Calculated properties

At the DFT-r2SCAN level, CsRbAu2O4 (No. 38) (remark: without LO-TO splitting) shows a highest phonon wavenumber at q = 0 (without LO–TO splitting) of 604 cm-1.

According to r2SCAN+D3(BJ), Cs2SrOsO6 (No. 225) has an electron band mass of 0.86 m_e.

At the MACE-MPA-0 (machine-learned potential) level, YSc5AlN7 (No. 160) shows a G_Hill of 140.0 GPa, a Hill-averaged Young's modulus of 337.4 GPa, an elastic tensor component C11 of 381.4 GPa, an elastic tensor component C12 of 105.4 GPa, an elastic tensor component C13 of 81.07 GPa and an elastic tensor component C33 of 418.7 GPa.

According to MACE-MPA-0 (machine-learned potential), K2TlAsCl6 (No. 146) (biaxially strained by +0.8% in the (11-20) plane) has an energy relative to the unstrained structure of 0.223 meV atom⁻¹ and an average in-plane stress (σxx + σyy)/2 (tensile > 0) of 0.129 GPa.

At the DFT (LDA) level, ZnBe4Se2Te3 (No. 119) shows an electron band mass of 0.28 m_e.

According to DFT-r2SCAN, InGa2AlN2As2 (No. 6) has a N(E) within ~0.2 eV of EF of 0.122 states/eV per atom.

According to SevenNet-0 (machine-learned potential), PtAg (P-6m2) (remark: without LO-TO splitting) has a highest phonon wavenumber at q = 0 (without LO–TO splitting) of 186 cm-1.

At the DFT-PBEsol level, Rb2PtTe2 (No. 71) shows a softest optical mode frequency at q = 0 (negative if unstable) of 42.12 cm-1.

According to EAM (force field), MoPd2 (Immm) has a softest optical mode frequency at q = 0 (negative if unstable) of 87.43 cm-1.

At the DFT-r2SCAN level, TaPt2 (No. 71) shows a V/N of 15.8 A^3/atom. In the lab, TaPt2 (Cmcm) shows a volume of 15.90 Å³/atom (diffraction).

At the optB88-vdW level, ReMoS3Te (P3m1) shows a V/N of 20.0 A^3/atom.

At the TPSS level, Rb2PtF4Cl2 (No. 139) shows an electron band mass of 0.80 m_e.

At the DFT-PBEsol level, Cs4Cu3AgPo4 (No. 121) shows a V/N of 33.9 A^3/atom.

At the r2SCAN+D3(BJ)-ATM level, Ag2S (No. 19) shows a V/N of 18.0 A^3/atom. Measurements on Ag2S (P21/c) find a volume of 18.93 Å³/atom (diffraction).

According to PET-OMat-S+D3(BJ) (machine-learned potential), SnGeAs2Se2 (No. 52) has a V/N of 27.0 A^3/atom.

According to DFT-r2SCAN, fluorite CdF2 (Fm-3m) (remark: doubtful) has a mean κ_lat (T = 300 K) of 4.536 W/m·K and a direction-averaged lattice contribution to the thermal conductivity at 300 K with every element isotopically pure of 4.550 W/m·K. Experiment gives it a thermal conductivity of 4.4 W/(m K) (300 K, steady-state longitudinal heat flow).